First-principles data

Compound; Space group; System; experiment; Method; Remark; Result
B2 CuY(110) slab; -; 14.7 Å slab; -; r²SCAN; -; work function φ 3.29 eV
ordered Ge0.5SiSn0.5C; P3m1; N_C defect (next to 3 Si and 1 Sn), 1 out of 8; -; DFT-LDA; -; near-Fermi-level density of states (DOS, window half-width ≈ 0.4 eV) 0.104 states/eV per atom
GaN3Sc2(10-10) slab; P-3m1; 8.1 Å slab; -; GGA-PBEsol; -; "average nearest-neighbour interatomic distance 2.017 Å; extent of the slab's atomic coordinates along the surface normal 7.035 Å; separation of the closest pair of atoms 1.900 Å"
pyrite-type PdS2; Pa-3; -; -; RPBE; -; near-Fermi-level density of states (DOS, window half-width ≈ 0.4 eV) 0.585 states/eV per atom
AlB2-type hafnium diboride(11-20) slab; P6/mmm; 9.4 Å slab; -; r2SCAN+rVV10; -; near-Fermi-level density of states (DOS, window half-width ≈ 0.2 eV) 0.442 states/eV per atom
rhombohedral germanium selenide; R3m; 2D sheet, 2 monolayers; GeSe (Pnma): electron affinity = 4.27 eV (ionisation energy less the band gap); DFT-LDA; doubtful; electron affinity 3.91 eV
C3Si2; I-4m2; V_C (q = 0) defect (site 4 of 4), 50 atoms per supercell; -; r²SCAN; -; "mean radial displacement of the defect's first coordination shell (positive outward) -0.075 Å; maximum host-atom displacement 0.223 Å"
C3Nb2Ta2(11-20) slab; R3m; 7.8 Å slab; -; GGA-PBE; -; near-Fermi-level density of states (DOS, window half-width ≈ 0.2 eV) 0.655 states/eV per atom
rock salt nickel oxide; -; Al_Ni defect, 6.25% Al doping; -; GGA-PBEsol; "not the ground state; doubtful: the cells may be in different spin or electronic states, so their differences needn't come from the stated change"; "a-axis length 4.114 Å; change in cell volume per atom 1.246 %"
Ta2MoCo; Fm-3m; (110) surface, 8.8 Å film; -; EAM (force field); -; surface formation energy 2.04 J/m²
ordered Hf0.5Zr0.5O2; Pmn2_1; Sc_Zr defect, 1 out of 4; -; GGA-PBE; doubtful: it includes the strain energy of another functional's geometry; substitution energy E_sub 2.43 eV
tin disulfide; I4_1/amd; Se_S defect, 1 out of 16; undoped SnS2 (hexagonal, P-3m1): band gap = 2.22 eV (300 K); GGA-PBE; -; "calculated largest energy gap near the Fermi level 1.011 eV; calculated E_LUMO − E_HOMO 1.011 eV"